DFT results

Compound; Space group; Method; Volume [Å³ per atom]; observed
Ca3Ag7Ge4; #12; r²SCAN; 20; -
Ca3MgSe4; P4/mmm; r2SCAN+rVV10; 25; -
Ag13(AsO4)3I4; #11; r²SCAN; 18; -
Ba(IO3)2·H2O; #15; r²SCAN; 15; volume = 14.91 Å³/atom (diffraction)
Yb4Ru7Sb6; #229; r²SCAN; 19; -
NiInHfSe3; #63; r²SCAN; 23; -
ordered Na0.625Li0.375Cl; #166; r²SCAN; 20; -
La2RuZnC; #123; r²SCAN; 22; -
InMoO4; #65; r2SCAN+U; 12; -
CsHS6; #2; r2SCAN+rVV10; 24; -
La3Au4Zn7; #12; r²SCAN; 20; -
Ta2PtAl; Immm; r²SCAN; 16; -
FeCoRhGa; F-43m; r²SCAN; 13; -
Rh5Pd2Pt5; #12; r²SCAN; 15; -
Na2PuF8; #139; r²SCAN; 14; -
Fr2Cd2Te2S; #12; r2SCAN+rVV10; 38; -
Ta3GeN; #63; r²SCAN; 14; -
Ce3Al; P21/m; r²SCAN; 26; volume = 28.43 Å³/atom (diffraction)
Y2RhAl3; #194; r²SCAN; 19; -
Ti2MoPd; #123; r²SCAN; 16; -
NaTl2NpBr6; P21/c; r2SCAN+U; 35; -
6-MnP4; #2; r²SCAN; 14; volume = 14.60 Å³/atom (diffraction)
Ca5Ge2As2; #64; r2SCAN+rVV10; 26; -
Sc3Mn2Co7; #166; r²SCAN; 14; -